DFT results

HSE03 run on MnPd2Pt9 (P4/mmm) (remark: doubtful) finished: magnetization M = 0.78 μB/atom
optPBE-vdW run on Sr2YO3F (P4/nmm) finished: reciprocal of the direction-averaged inverse hole effective mass = 1.155 m_0
r2SCAN+D3(BJ) run on C2HCl5 (Pnma, #62), uniaxial strain ε = +1.6% along [001] finished: volume = 21.3 Å³/atom
PBEsol run on K2NiO4Pb (P2/m, #10), antiferromagnetic order between adjacent (100) planes finished: maximum local spin moment = 1.551 μ_B, total energy minus that of the run with ferromagnetic starting moments = -14.35 meV per Ni atom
MACE-MPA-0 (machine-learned potential) run on ordered FeSn0.5Si0.5 (P4/mmm, #123) finished: C44 = 64.93 GPa, Poisson's ratio (Hill) = 0.288, polycrystalline longitudinal sound velocity = 4.788 km/s, polycrystalline shear wave velocity = 2.611 km/s, ΘD (elastic) = 371.7 K
HSE06 run on ordered Cd0.25Hg0.5Zn0.25Te (R3m, #160) finished: calculated E_gap = 0.00 eV
HSE06 run on δ-Ni2Si, uniaxial strain ε = +2% along [010] finished: volume = 10.7 Å³/atom; vs expt.: unstrained Ni2Si (Pnma): volume = 10.92 Å³/atom (diffraction)
r2SCAN+rVV10 run on ZrCoSi (Pnma), -1.2% biaxial strain in the (010) plane finished: electronic density of states near the Fermi level (within about 0.4 eV) = 0.654 states/eV per atom, E_strained − E_unstrained = 4.336 meV atom⁻¹, average in-plane stress (tensile positive) = -4.070 GPa
B3LYP run on Au2KP (I-42d, #122), (001)-plane biaxial strain: -1.5% finished: calculated minimum vertical band gap = 1.778 eV
RPA@r2SCAN run on Au2InSn (R-3m, #166) (remark: doubtful: it includes the strain energy of another functional's geometry) finished: energy relative to the Pmmn phase = 79.66 meV atom⁻¹
HSE06 run on monoclinic InNbO4, (001)-plane biaxial strain: +2% finished: calculated minimum vertical band gap = 4.902 eV, E_strained − E_unstrained = 7.604 meV atom⁻¹, average in-plane stress (tensile positive) = 5.351 GPa
PBEsol run on Ga4NiPt2Y (R-3m, #166) finished: enthalpy of formation = -0.67 eV per atom
HSE06+D3(BJ) run on P4SO6 (P21/c), at 3 GPa finished: electron effective mass = 1.11 m_0
PBEsol run on Ag2AlBaMg (I-4m2, #119), uniaxial strain ε = -0.5% along [110] finished: volume = 24.1 Å³/atom
WC run on BaP2Zr (R-3m, #166) (remark: doubtful: it includes the strain energy of another functional's geometry) finished: enthalpy of formation = -1.19 eV per atom
MS1 run on As3Ga5InSb3 (Pmm2, #25) finished: enthalpy of formation = -0.20 eV per atom
r2SCAN+rVV10 run on CdLa2MnO6 (R-3, #148), fixed MgLa2MnO6 cell finished: maximum local spin moment = 2.532 μ_B, orbital magnetic moment of the most magnetic element = -0.020 μ_B
HSE06 run on AlAs5B2Ga2 (Cm, #8) (remark: doubtful: it includes the strain energy of another functional's geometry) finished: E_rel (reference: Cm ordering, 42% unlike pairs) = -4.918 meV atom⁻¹
PBEsol+DMFT run on Al7CoTi2W2 (Imm2, #44) finished: calculated E_gap = 0.00 eV
PBEsol run on ordered TlBr0.8I0.2 (C2/m, #12), (001)-plane biaxial strain: -1.5% finished: volume = 35.8 Å³/atom
TASK run on AsGa5Sb2Se3 (Pmm2, #25) finished: calculated minimum vertical band gap = 1.288 eV
PBEsol run on Cu2P2U (P-3m1, #164), (10-10) biaxial strain, ε∥ = +2.25%, ε⊥ = 0 (remark: doubtful) finished: magnetization M = 0.40 μB/atom
PET-MAD-S 1.6 (machine-learned potential) run on Ca2SnO4 (Pbam), -1.5% biaxial strain in the (001) plane finished: E_strained − E_unstrained = 4.889 meV atom⁻¹, average in-plane stress (tensile positive) = -4.025 GPa
MACE-MPA-0 (machine-learned potential) run on Cd6MnTe7 (R3m, #160) (remark: without LO-TO splitting) finished: highest optical phonon frequency at Γ = 174 cm⁻¹